Bi<sub>2</sub>Te<sub>3</sub> (dibismuth tritelluride) in R-3m, nanosheet, 1 monolayer by HSE06 -> calculated electronic band gap 1.50 eV; vs observed: Bi2Te3 (R-3m): band gap = 0.1 eV (film, 2 layers, Scanning tunnelling spectroscopy)
NbS<sub>4</sub>W in Pm, nanosheet, 1 monolayer by LDA+SOC -> DOS near E<sub>F</sub> (about ±0.2 eV) 0.488 states/eV per atom
Fe<sub>2</sub>Ni<sub>3</sub>Pt (110) surface in P4/mmm, 5.4 Å thick film by WC (remark: doubtful: it includes the strain energy of another functional's geometry) -> surface energy γ 2.76 J m⁻²
NbSSe in P63mc, sheet, 1 layer by PBE (remark: doubtful) -> electron work function 5.81 eV
CSi<sub>3</sub> in R3m, neutral Si vacancy defect (v<sub>Si</sub>) (next to 3 C), supercell size: 28 atoms by PBEsol -> average outward displacement of the defect's nearest neighbors 0.004 Å, max. displacement of host atoms 2.110 Å
HfN<sub>2</sub>Ti in P4/mmm, Sc substitutional on Ti (Sc<sub>Ti</sub>), 1-in-8 replacement by PET-OMAD-S (machine-learned potential) -> ΔE<sub>sub</sub> -0.76 eV
rocksalt cadmium monoxide (110) surface, 5.1 Å thick film by PBEsol (remark: doubtful: it includes the strain energy of another functional's geometry) -> surface energy γ 1.43 J m⁻²; vs observed: CdO (Fm-3m): mean surface energy = 0.5 J/m² (rough surface enthalpy from heat of dissolution of powder, heat of solution calorimetry)
AgCuIn<sub>2</sub>S<sub>4</sub> (100) surface in I-4, 5.6 Å thick film by HSE06 -> calculated lowest direct bandgap 1.718 eV
Ge<sub>3</sub>N<sub>8</sub>Si<sub>2</sub>Sn in Pm by HSE06 -> calculated electronic band gap 3.66 eV
AlCu<sub>3</sub>In<sub>2</sub>O<sub>6</sub> in C2/m by MACE-MPA-0 (machine-learned potential) -> incompressibility 131 GPa
MgO<sub>4</sub>SnZn in Imma by r²SCAN+D3(BJ)-ATM -> Hill shear modulus 62.57 GPa, VRH Young's modulus 167.1 GPa, maximum phonon frequency at Γ (simulation cell) 720.1 cm-1, mixing energy relative to Zn<sub>2</sub>SnO<sub>4</sub> and Mg<sub>2</sub>SnO<sub>4</sub> in the Fd-3m structure -0.883 meV/atom, Poisson's ratio (Voigt–Reuss–Hill average) 0.335, polycrystalline longitudinal sound velocity 6.647 km/s
C<sub>3</sub>NbTaV (010) surface in Imm2, 8.7 Å thick film by PBEsol -> DOS near E<sub>F</sub> (about ±0.2 eV) 0.452 states/eV per atom
NbN (niobium(III) nitride) in I4<sub>1</sub>md, Ge substitutional on N (Ge<sub>N</sub>), x_Ge = 25% by LDA -> calculated energy gap between occupied and unoccupied states 0.000 eV
B2 TiZn (110) surface in Pm-3m, 8.8 Å thick film by LDA (remark: doubtful: it includes the strain energy of another functional's geometry) -> surface energy γ 2.25 J m⁻²
HfO<sub>16</sub>Si<sub>4</sub>TiZr<sub>2</sub> in C2, neutral Si vacancy defect (v<sub>Si</sub>) (site 1 of 3), supercell size: 24 atoms by PBE -> net magnetic moment of the simulation cell (spin only) 4 Bohr magnetons, max. atomic spin moment m<sub>s</sub> 0.633 Bohr magnetons
TiWCN in P3m1 by PBE -> DOS near E<sub>F</sub> (about ±0.4 eV) 0.311 states/eV per atom, spin polarisation near the Fermi level -5.49 %, max. atomic spin moment m<sub>s</sub> 0.580 Bohr magnetons